Ca3Ru4Ga4 [I-43m] by r2SCAN -> V/N 20.1 A^3/atom
Ca7GaIr16O48 [#8] by r2SCAN -> V/N 12.6 A^3/atom
Ba3Sn2 [R-3] by HSE06 -> V/N 45.3 A^3/atom
Cs3(SeH)Se [#14] by r2SCAN+rVV10 -> V/N 36.7 A^3/atom
Zr2V4H [#8], spin-restricted by r2SCAN -> V/N 14.5 A^3/atom
VNi6Ge [#123] by r2SCAN -> V/N 11.0 A^3/atom
ScNiBiO [#129] by r2SCAN -> V/N 17.2 A^3/atom
NbBO4 [#216] by HSE06 -> V/N 18.1 A^3/atom; vs measured: NbBO4 (I41/amd): volume = 8.81 Å³/atom (diffraction)
TiMoN2 [#194] by r2SCAN -> V/N 9.7 A^3/atom
Sr3Cu11 [Immm] by r2SCAN+rVV10 -> V/N 17.7 A^3/atom
K2MgCl4 [#139] by r2SCAN -> V/N 27.2 A^3/atom
CuGa5Se8 [#5] by r2SCAN -> V/N 23.8 A^3/atom